{"formula": "Au7Cu", "sg": "C2/m", "case": "+2% equibiaxial strain in (100)", "xc": "DFT-PBEsol", "remark": "doubtful: the k-mesh, or the interpolation on it, may be too coarse", "N(E) within ~0.2 eV of EF [states/eV per atom]": 0.275}
{"formula": "ordered Al0.75In0.25N", "sg": "Cm", "case": "ε_[010] = -0.75%, uniaxial", "xc": "DFT-PBEsol", "me* [m_0]": 0.24}
{"formula": "GeHf3O8", "sg": "Amm2", "xc": "DFT-PBE", "D_calc [g/cc]": 8.494, "⟨dNN⟩ [Å]": 2.008, "lattice parameter a [Å]": 6.759, "b [Å]": 13.45, "length of lattice vector c [Å]": 6.332}
{"formula": "BaNiWSnO6", "sg": "F-43m", "xc": "DFT-PBEsol", "remark": "doubtful", "me* [m_0]": 0.69}
{"formula": "zinc-blende HgSe", "sg": "F-43m", "case": "+1.2% biaxial strain in the (111) plane", "xc": "DFT-r2SCAN", "lowest Γ-point phonon frequency excluding acoustic modes (imaginary reported as negative) [cm^-1]": 110.9}
{"formula": "GeSi3C3Sn", "sg": "C2", "case": "+4.5% equibiaxial strain in (001)", "xc": "DFT-PBEsol", "average volume per atom [Å^3/atom]": 15}
{"formula": "NaSrNi2F7", "sg": "Imma", "xc": "DFT-r2SCAN", "net spin moment [μB per atom]": 0.0}
{"formula": "Fe2P-type Pt2Ge", "xc": "optB86b-vdW", "N(E) within ~0.2 eV of EF [states/eV per atom]": 0.226}
{"formula": "ordered CdSe0.25Te0.75", "sg": "P3m1", "case": "-1% equibiaxial strain in (0001)", "xc": "DFT-r2SCAN", "computed band gap [eV]": 0.8}
{"formula": "CdZn2O3", "sg": "I-4m2", "xc": "PET-MAD-S 1.6+D3(BJ) (machine-learned potential)", "remark": "without LO-TO splitting", "highest Γ-point phonon frequency [cm^-1]": 530}
{"formula": "rock salt NaF", "sg": "Fm-3m", "case": "ε_[110] = +2%, uniaxial", "xc": "vdW-DF-cx", "remark": "without LO-TO splitting", "highest Γ-point phonon frequency [cm^-1]": 247, "lab value": "unstrained NaF (Fm-3m): highest zone-centre phonon = 250.5 cm⁻¹"}
{"formula": "LiAgB2Si2", "sg": "P-3m1", "xc": "PET-OMat-S (machine-learned potential)", "c11 [GPa]": 223.9, "c12 [GPa]": 119.7, "c13 [GPa]": 16.20, "c33 [GPa]": 103.2, "c44 [GPa]": -86.82}